Crystal & Symmetry & Case & Functional & Remark & Result & measured \\
\hline
ScCuSb & F-43m & - & r2SCAN & - & compression modulus 92 GPa & - \\
Ba3Fe2O6 & I4/mmm & - & r2SCAN+U & - & net magnetic moment μ 0.00 μ_B/atom & - \\
K2Li2CuGaSe4(001) & Ibam & - & r2SCAN & - & IP 2.61 eV & - \\
Sr2Pb4(OH)2S5 & R-3m & - & the single-layer tool (HSE06, on r2SCAN+rVV10's structure) & - & HSE06 band gap of the free-standing monolayer 1.09 eV & - \\
Ga2(SeO4)3 (gallium selenate) & R-3 & - & HSE06 & - & calculated electronic band gap 4.96 eV & - \\
Ta4S & P4/nmm & - & r2SCAN+D4 & - & ΔEf -0.42 eV/atom & - \\
BaYbS2 & R-3m & - & r2SCAN+rVV10 & - & shear modulus 37 GPa; Young's modulus (Y) 92 GPa & - \\
monoclinic strontium aluminate & - & - & r2SCANh & - & calculated electronic band gap 5.80 eV & optical gap = 6.5 eV (onset of fundamental absorption in VUV spectra) \\
K5GdO4 & Pmmn & - & r2SCAN+rVV10 & - & shear modulus 11 GPa; Young's modulus (Y) 31 GPa & - \\
MgAuCd(331) & F-43m & - & PBEsol & - & E_surf 0.79 J/m2 & - \\
Li2GaAl3O4N2 & Pmc21 & - & r2SCAN+rVV10 & - & atomic volume 10.2 Å^3/atom & - \\
Nd2NiGe3 & Imm2 & - & r2SCAN & - & ΔEf -0.80 eV/atom & - \\
Cs2Y2S3 & R-3m & - & rev-vdW-DF2 & - & atomic volume 32.0 Å^3/atom & - \\
ErCoSi(101) & Pnma & - & RPBE & - & adsorption energy of intact N2 (RPBE) -0.98 eV & - \\
Hf3Ta2W2B6C4 & P-6m2 & - & r2SCAN & - & atomic volume 10.3 Å^3/atom & - \\
Cu13Ta4Nb8O36 & C2/m & - & r2SCAN & - & net magnetic moment μ 0.02 μ_B/atom & - \\
Ni37Ir2O40 & P-1 & - & r2SCAN+U & - & volumetric mass density 7.19 g/cm3; energy relative to competing phases 51 meV per atom & - \\
Li2ZnSnSe2S2 & P21 & - & r2SCAN & - & compression modulus 38 GPa & - \\
ThV2Si2N(102) & P4/mmm & - & r2SCAN & - & E_surf 1.81 J/m2 & - \\
Co2TeO6 & P42/mnm & element: O & r2SCAN+U & - & surface V_O formation energy -0.01 eV & - \\
LiZr2N3 & P-3m1 & - & r2SCAN & - & optical dielectric constant calculated with r2SCAN 7.93 & - \\
Si9N11 & P6/m & - & r2SCAN & - & atomic volume 12.2 Å^3/atom & - \\
ZrPtAu2 & Pmmn & - & r2SCAN & - & ΔEf -0.73 eV/atom & - \\
CeThO4 & I41/amd & - & HSE06 & - & calculated electronic band gap 3.50 eV & - \\
Bi2Al4O9 & Pbam & (010) surface & r2SCAN & - & IP 5.88 eV & - \\
ZrC53 & F-43m & - & HSE06 & - & calculated electronic band gap 3.32 eV & - \\
In4Ga2SbAs5 & Pmm2 & - & r2SCAN & - & calculated electronic band gap 0.05 eV & - \\
GaAlO3 & R32 & - & HSE06 & without LO-TO splitting & highest phonon wavenumber at q = 0 (without LO–TO splitting) 732 cm⁻¹ & - \\
Zr3N2 & Fddd & - & r2SCAN & - & net magnetic moment μ 0.00 μ_B/atom & - \\
Ti2MnCo3(01-12) & R-3m & - & r2SCAN & - & E_surf 2.47 J/m2 & - \\
Li2Pr2Ge3 & Cmcm & interstitial H & r2SCAN & 4f moments left out & E_bind (single H interstitial) -0.24 eV; lattice volume expansion due to a single hydrogen interstitial 5.0 Å^3; change in total magnetization of the cell upon insertion of one H atom 0.00 Bohr magnetons & - \\
TiTa4N5 & P-62m & - & r2SCAN & - & net magnetic moment μ 0.00 μ_B/atom & - \\